DFT results

We ran PBEsol on K₅PS₄Cl₂ (space group Amm2, #38) and found that its ε_s is 6.3.
When LiSbO₃ (space group R3̄, #148) (on the lattice of LiBiO3) is calculated with PBEsol, the ε_s is 13.9.
When ZrO2 (space group Pbcn) is calculated with r2SCAN, the ε_s is 27.0. As measured, ZrO2 (phase not stated) has a static permittivity of 25.
When NaH (space group Fm3̄m, #225) (-1.2% uniaxial strain along [001]) is calculated with PBE+D3(BJ), the ε_s is 8.6.
When Ba₂AlTaO₆ (space group P4/mmm, #123) (+2% biaxial strain in the (001) plane) is calculated with PBEsol (remark: doubtful), the ε_s is 102.8.
When B₃NP₂ (space group Imm2, #44) (+2% biaxial strain in the (100) plane) is calculated with PBEsol (remark: doubtful), the ε_s is 9.8.
When TiO₂ (space group Fd3̄m, #227) is calculated with PBEsol, the ε_s is 7.1. In the lab, TiO2 (rutile, P42/mnm) shows a static permittivity of 173 (single crystal, along the principal crystal axis).
We ran PBE on rock-salt CaS (space group Fm3̄m, #225) (+1.5% biaxial strain in the (001) plane, other dimensions held) and found that its ε_s is 13.2. As measured, unstrained CaS (Fm-3m) has a static permittivity of 9.3.
When Sc₃InAl₂N₆ (space group Cm, #8) (+1.5% biaxial strain in the (001) plane) is calculated with PBEsol (remark: doubtful), the ε_s is 42.9.
We ran PBEsol on wurtzite AlN (-1% biaxial strain in the (0001) plane) and found that its ε_s is 8.5. When unstrained AlN (wurtzite, P63mc) is measured, the static permittivity is 8.5 (approximate).
We ran PBE on Cd2BeS2Se (space group P3m1) (remark: doubtful) and found that its ε_s is 12.0.
When KMgSb (space group P4/nmm) (-4.5% biaxial strain in the (110) plane, other dimensions held) is calculated with LDA (remark: doubtful), the ε_s is 11.1.
We ran PBEsol on normal spinel Mg₂SnO₄ (at 10 GPa) and found that its ε_s is 9.3. Measurements on Mg2SnO4 (alloy, Fd-3m) at ambient pressure find a static permittivity of 7.6 (microwave cavity).
We ran PBE on α-KHF₂ (+1.5% uniaxial strain along [100]) and found that its ε_s is 6.7.
We ran r2SCAN on SiO₂ (space group P6₂22, #180) and found that its ε_s is 4.3. As measured, SiO2 (phase not stated) has a static permittivity of 3.9.
When Al₂O₃ (space group R3̄, #148) is calculated with PBE+D3(BJ), the ε_s is 9.6. Experiment gives Al2O3 (phase not stated) a static permittivity of 9 (293 K, at 60 Hz).
When MgZnAl₄O₈ (space group F4̄3m, #216) is calculated with PBE, the ε_s is 8.9.
We ran PBEsol on rock-salt MgSe and found that its ε_s is 17.5.
When anatase HfO₂ (space group I4₁/amd, #141) is calculated with PBEsol, the ε_s is 12.8. When HfO2 (phase not stated) is measured, the static permittivity is 21 (approximate value).
When MgZnO₂ (space group P3m1, #156) (at 4 GPa) is calculated with PBEsol, the ε_s is 7.3.
We ran PBEsol on In3AlP4 (space group R3m) (-2% biaxial strain in the (0001) plane) (remark: doubtful) and found that its ε_s is 12.8.
When CdZnTe₂ (space group P3m1, #156) is calculated with PBEsol (remark: doubtful), the ε_s is 11.6.
When CsCuS₂ (space group Cmcm, #63) is calculated with PBEsol (remark: doubtful), the ε_s is 7.7.
When HfSiO₄ (space group F4̄3m, #216) (+2% biaxial strain in the (111) plane) is calculated with PBE, the ε_s is 3.9. When unstrained HfSiO4 (I41/amd) is measured, the static permittivity is 9.71 (powder, LCR meter at 1 MHz).